Simulation summary

formula & symmetry & case & method & calculated E_g^dir [eV] & expt. \\
\hline
ordered Zr0.5Ti0.5O2 & C2 & +3% biaxial strain in the (001) plane & hybrid DFT (HSE06) & 4.905 & unstrained Zr0.5Ti0.5O2 (alloy, Pbcn): band gap = 3.65 eV (diffuse reflectance at room temperature) \\